Calculated properties

[r²SCAN] Sn3Zn2O8 [P6_3mc], Al_Zn center (4-fold site), 1 in 4: calculated widest gap near the Fermi level = 1.764 eV, calculated gap between filled and empty levels = 0.000 eV
[GGA-PBEsol] Mo4SeS3Te4, freestanding sheet (remark: doubtful: the cell and its end members may not have kept one structure): energy of mixing from MoSTe and MoSeTe as such sheets = -2.068 meV/atom
[GGA-PBE] alpha-Ca: volume = 42.2 Å³ per atom; vs experimental value: volume = 43.34 Å³/atom (diffraction)
[WC] MnPdNiAl [P4mm], (110) surface, 8.3 Å film: density of states within about 0.2 eV of the Fermi level = 0.453 states/eV per atom, spin polarisation near the Fermi level = -10.85 %, largest spin moment on one atom = 4.216 μB
[PET-MAD-S 1.6 (machine-learned potential)] CsCl-type VMn, Ag_V center, 1 in 16: substitution energy = 2.75 eV
[GGA-PBE] VNb, (100) thin film, about 8 Å thick, with Ta for the outermost V (remark: doubtful): density of states within about 0.2 eV of the Fermi level = 1.096 states/eV per atom
[TPSS] HfZrTi6O16 [Pmmm]: hole mass (harmonic mean over directions) = 2.276 m_e
[DFT-LDA] (11-20) BeCdSeTe surface [P3m1], 12.5 Å film: ionization energy = 5.70 eV
[PET-OMat-S (machine-learned potential)] ordered AlSb0.5As0.5 [Pmn2_1]: volume = 26.7 Å³ per atom
[GGA-PBE] (11-20) Ge3C surface [P3m1], 5.3 Å film: density of states within about 0.2 eV of the Fermi level = 0.588 states/eV per atom
[vdW-DF-cx] PdAuSn8 [C222]: density of states within about 0.2 eV of the Fermi level = 0.378 states/eV per atom
[r²SCAN] Ti2ZrHfO8 [C222], V_Ti^0 center, 36-atom cell: net spin moment of the cell = 2 μB, largest spin moment on one atom = 0.561 μB
[r²SCAN] Nb2Ta4CN2 [P1]: density of states within about 0.4 eV of the Fermi level = 0.306 states/eV per atom, energy of mixing from Ta4Nb2N3 and Ta4Nb2C3 in the Cm structure = -29.08 meV/atom
[vdW-DF-cx] NiCu7 [Fm-3m], V_Ni^0 center, 32-atom cell: density of states within about 0.4 eV of the Fermi level = 0.376 states/eV per atom
[DFT-LDA] BN [Fmm2]: volume = 8.7 Å³ per atom; vs experimental value: BN (F-43m): volume = 5.91 Å³/atom (diffraction)
[DFT-LDA] Sc4Se3Te3 [P2/m], sheet, 1 layer: electron affinity = 5.15 eV